monoclinic AlGaO3 in C2/m, (100) surface, 5.9 Å film | DFT (PBE) | computed smallest direct gap: 3.261 eV; vs lab value: AlGaO3 (alloy, R-3c): band gap 6.45 eV (film, XPS energy-loss onset)
In3Se2S in Cm | DFT (LDA) | computed smallest direct gap: 0.360 eV
alpha-cristobalite SiO2 in P41212, (001) surface, 10.3 Å film | HSE06@PBE | computed smallest direct gap: 5.755 eV; vs lab value: bulk SiO2 (P42/mnm): optical gap 8.75 eV (single crystal, 290 K, optical absorption threshold)
wurtzite CdTe in P63mc | PBE0@PBE | computed smallest direct gap: 1.987 eV; vs lab value: CdTe (P63mc): band gap 1.47 eV (film, UV-Vis absorption)
Sb2S3 in C2/m, 2D slab, N = 2 layers | DFT (r2SCAN) | computed smallest direct gap: 1.328 eV; vs lab value: bulk Sb2S3 (Pnma): smallest direct gap 1.72 eV (single crystal, direct, optical absorption)
3R-MoSe2 in R3m | HSE06@PBE | computed smallest direct gap: 2.025 eV; vs lab value: MoSe2 (2H, P63/mmc): smallest direct gap 1.6 eV
(110) ZnTe surface, t_film = 13.1 Å | rSCAN | computed smallest direct gap: 2.000 eV; vs lab value: bulk ZnTe (F-43m): band gap 2.3 eV (bulk)
In2Ga3As5 in Imm2, (100) surface, 4.2 Å film | DFT (PBE) | computed smallest direct gap: 1.643 eV; vs lab value: Ga0.6In0.4As (alloy, F-43m): band gap 0.9 eV (polycrystal, direct, n-type, extrapolated to 0 K, optical absorption)
(100) rutile-type ZrO2 surface in P42/mnm, t_film = 9.8 Å | HSE06@PBE | computed smallest direct gap: 5.876 eV; vs lab value: bulk ZrO2 (monoclinic, P21/c): smallest direct gap 5.3 eV (electron energy loss spectroscopy)
(010) CdSb surface in Pbca, t_film = 8.4 Å | DFT (PBE) | computed smallest direct gap: 0.843 eV
(110) ordered Cd0.5Hg0.5Se surface in Pmn21, t_film = 11.4 Å | hybrid DFT (HSE06) | computed smallest direct gap: 1.492 eV
(0001) beta-Si3N4 surface in P63/m, t_film = 7.3 Å | LAK | computed smallest direct gap: 2.413 eV; vs lab value: bulk Si3N4 (c (cubic), Fd-3m): band gap 4.8 eV
thortveitite-type In2Ge2O7 in C2/m | HSE06@PBE | computed smallest direct gap: 3.405 eV; vs lab value: band gap 4.43 eV
InTe in R3m, sheet, 2 layers | hybrid DFT (HSE06) | computed smallest direct gap: 1.684 eV; vs lab value: InTe (P63/mmc): band gap 2.1 eV (film, 1 layer, scanning tunnelling spectroscopy)
(010) ordered Sn0.5Si2Ge1.5C surface in Cm, t_film = 3.6 Å | DFT (PBEsol) | computed smallest direct gap: 0.873 eV
ordered Cd0.5Zn0.5S in P3m1 | PBE+D4 | computed smallest direct gap: 1.442 eV